{"formula": "tetragonal SrSnF4", "sg": "P4/nmm", "xc": "DFT-r2SCAN", "volume per atom [Å³/atom]": 16}
{"formula": "3R-MoTe2", "observed": "MoTe2 (P21/m): formation enthalpy = -84 kJ/mol (powder, 298.15 K, quoted from O'Hare and Hope)", "xc": "vdW-DF3-opt2", "E_form [eV per atom]": -0.3}
{"formula": "trigonal Mg3SnTe", "sg": "P3m1", "xc": "r2SCAN+rVV10", "calculated density [g/cm³]": 3.79, "energy relative to competing phases [meV atom⁻¹]": 121, "atomisation energy per atom [eV per atom]": 2.73}
{"formula": "BaH(BH4)", "sg": "R3m", "xc": "DFT-r2SCAN", "volume per atom [Å³/atom]": 12}
{"formula": "rhombohedral Li5Mg3Pd5Ge5", "sg": "R3m", "case": "species: O2", "xc": "DFT-r2SCAN", "exothermicity of the O2 uptake reaction [eV per molecule]": 10.92, "O2 uptake by weight in the first reaction step [%]": 1.4}
{"formula": "tetragonal Li2Ba3Bi4I2", "sg": "I4/mmm", "xc": "the learned potential PET-MAD, at its own relaxed structure and not DFT's", "mean atomic volume of the MLFF-optimized structure [Å³/atom]": 35.32, "formation energy ΔEf with structures relaxed and evaluated by a machine-learned interatomic potential [eV per atom]": -1.129, "ΔE_MLIP vs. competing phases (all phases MLIP-relaxed) [meV atom⁻¹]": 64}
{"formula": "monoclinic GaS", "sg": "C2/m", "observed": "GaS (P63/mmc): band gap = 2.55 eV (derivative of transmittance and reflectance spectra)", "xc": "DFT-HSE06", "calculated electronic band gap [eV]": 2.3}
{"formula": "Ca2GaSi3", "sg": "R3m", "xc": "DFT-r2SCAN", "E_form [eV per atom]": -0.4}